Simulation summary

* MnSe (P6_3/mmc, #194), on the lattice of MnTe: PBE theoretical smallest valence-to-conduction band gap at the same k-point 0.952 eV; vs measured: MnSe (F-43m): band gap = 3.4 eV (film)
* ScYGa2O6 (R32), at 4.5 GPa: PBEsol volume per atom 10 Å3/atom
* Ba2TiSnO6 (P4/mmm, #123): PBE mass per unit volume 6.456 g/cm³, average nearest-neighbor distance 2.190 Å, unit-cell parameter a 4.109 Å, c 8.182 Å, mean Ba-site bond distance (CN = 12) 2.902 Å
* Sc3Al2N5 (C2/m), +1.5% uniaxial strain along [100]: PBEsol largest Al–ligand distance in the first coordination shell 2.224 Å, strain averaged over the two transverse directions -0.249 %
* WTiO4 (I-4m2, #119), at 20 GPa: PBEsol volume per atom 10 Å3/atom
* Mn2SnTiO6 (R3): LDA magnetization M 0.0 Bohr magnetons per atom
* PtMoSi (P-62m, #189), at 3 GPa: PET-MAD-S 1.6 (machine-learned potential) volume per atom 14 Å3/atom
* Pb5Ge11 (P3m1), on the lattice of Sn5Ge11: WC theoretical energy band gap 0.0 eV
* Ba2TiZrO6 (P4/mmm), at 4.5 GPa: LDA (remark: doubtful) mh* (harmonic average over directions) 1.202 m0
* Li2RhPtGa4 (R-3m, #166), +1% biaxial strain in the (0001) plane: r2SCAN average DOS within approximately ±0.2 eV of the Fermi level 0.323 states/eV per atom, strain-induced change in total energy 2.043 meV per atom, average in-plane stress (σxx + σyy)/2 (tensile > 0) 2.263 GPa
* MoCo3 (Pm-3m, #221), on the lattice of NbCo3: PBE magnetization M 0.2 Bohr magnetons per atom
* In2MnFeO6 (P-6m2, #187), +3.38% shear strain between [0001] and [1-100]: PBE (remark: doubtful) average DOS within approximately ±0.2 eV of the Fermi level 0.129 states/eV per atom, degree of spin polarisation around EF -21.93 %
* BN (P6_3/mmc, #194), +2% biaxial strain in the (0001) plane, other dimensions held: vdW-DF-cx (remark: without LO-TO splitting) top zone-centre optical mode 1242 cm⁻¹; vs measured: unstrained BN (hexagonal, AA' stacking, P63/mmc): highest zone-centre phonon = 1367 cm⁻¹ (infrared spectroscopy)
* FePtNi6 (Pmm2, #25), +2% biaxial strain in the (010) plane, other dimensions held: PBEsol magnetization M 0.9 Bohr magnetons per atom
* Hf2ZrSi3O12 (P1): PBEsol (remark: doubtful) mh* (harmonic average over directions) 2.304 m0
* ScGa3O6 (Cm, #8), +1% biaxial strain in the (001) plane: PBEsol (remark: doubtful) mh* (harmonic average over directions) 1.041 m0